DFT results

Ru2GaBi in P2_1, #4
functional: PET-OMat-S (machine-learned potential)
bulk modulus B: 137 GPa

Rb3B2Ta3O12 in P-62m, #189
functional: SevenNet-l3i5+D3(BJ) (machine-learned potential)
bulk modulus B: 159 GPa

In3GaP2As2 in Pm
functional: DFT (PBEsol)
bulk modulus B: 62 GPa

ordered SrZr0.5Ti0.5O3 in P4/m, #83
functional: DFT (PBEsol)
bulk modulus B: 166 GPa

HfTiN2 in P4/nmm
functional: PET-OMAD-S (machine-learned potential)
bulk modulus B: 247 GPa

Zr3SnO8 in R-3
functional: rigid-ion Morse (force field)
bulk modulus B: 270 GPa

BaCeO2F2 in R3m
functional: DFT (PBE)
bulk modulus B: 91 GPa

CsTiI3 in Pm-3m, #221
functional: SevenNet-l3i5 (machine-learned potential)
bulk modulus B: 19 GPa

Ni4As3Bi in Imm2, #44
functional: PET-OMat-S (machine-learned potential)
remark: doubtful: it relaxed to a cell whose proportions differ from the given one's by over 8%
bulk modulus B: 117 GPa

MgGeN2 in P3m1
functional: PBEsol+D3
bulk modulus B: 132 GPa

ordered Sn0.5Si0.5O2 in C2, #5
functional: MACE-MPA-0 (machine-learned potential)
bulk modulus B: 35 GPa

ordered Zr0.2Ti0.8N in I4/mmm, #139
functional: PET-MAD-S 1.6 (machine-learned potential)
bulk modulus B: 242 GPa

beta-dialuminium titanium pentaoxide
functional: rigid-ion Morse (force field)
remark: doubtful: it relaxed to a cell whose proportions differ from the given one's by over 8%
bulk modulus B: 185 GPa

Ti4NbRu5 in P4/m, #83
functional: MACE-MPA-0 (machine-learned potential)
bulk modulus B: 223 GPa

Pb3S2Se in P-3m1, #164
functional: MACE-MPA-0 (machine-learned potential)
bulk modulus B: 47 GPa

Sc3Al2GaN6 in C2/m
functional: DFT (PBE)
bulk modulus B: 213 GPa

zinc-blende gallium monoarsenide
functional: PET-OMAD-S (machine-learned potential)
bulk modulus B: 64 GPa
experimental value: bulk modulus = 75.5 GPa (zincblende, 300 K)

Mg2CdZn3O6 in R3, #146
functional: SevenNet-l3i5 (machine-learned potential)
bulk modulus B: 115 GPa

HfZrTiSiO8 in P2
functional: SevenNet-0 (machine-learned potential)
bulk modulus B: 182 GPa

ScAl3O6 in R3
functional: rigid-ion Morse (force field)
bulk modulus B: 249 GPa

Ga2AlAsSb2 in Cm, #8
functional: MACE-MPA-0 (machine-learned potential)
bulk modulus B: 53 GPa

Fe2Ni3Al5 in C2/m, #12
functional: EAM (force field)
bulk modulus B: 74 GPa

Pt7Au in Fm-3m, #225
functional: SevenNet-l3i5 (machine-learned potential)
bulk modulus B: 228 GPa

ordered ScAl0.75Ga0.25O3 in R3, #146
functional: SevenNet-l3i5 (machine-learned potential)
bulk modulus B: 193 GPa

Ga4TeSe3 in P3m1
functional: PBE+D3(BJ)
bulk modulus B: 30 GPa

Mg3S2Te in P31m, #157
functional: DFT (PBEsol)
bulk modulus B: 48 GPa

Al4As3Sb in Amm2
functional: DFT (PBE)
bulk modulus B: 62 GPa

CsRbSnCl6 in F-43m, #216
functional: DFT (PBEsol)
bulk modulus B: 12 GPa

Mg6TeSeO12 in R-3, #148
functional: DFT (PBEsol)
bulk modulus B: 132 GPa

chalcopyrite cadmium germanium diarsenide
functional: DFT (PBE)
bulk modulus B: 53 GPa
experimental value: bulk modulus = 69.9 GPa (from the measured elastic constants of Hailing et al. 1982)

rock-salt ScN in Fm-3m
functional: MACE-MPA-0 (machine-learned potential)
bulk modulus B: 193 GPa
experimental value: bulk modulus = 221 GPa (powder, synchrotron XRD in a diamond anvil cell to 53.9 GPa)

FeNiGe2 in Pmn2_1, #31
functional: PET-OMat-S (machine-learned potential)
bulk modulus B: 138 GPa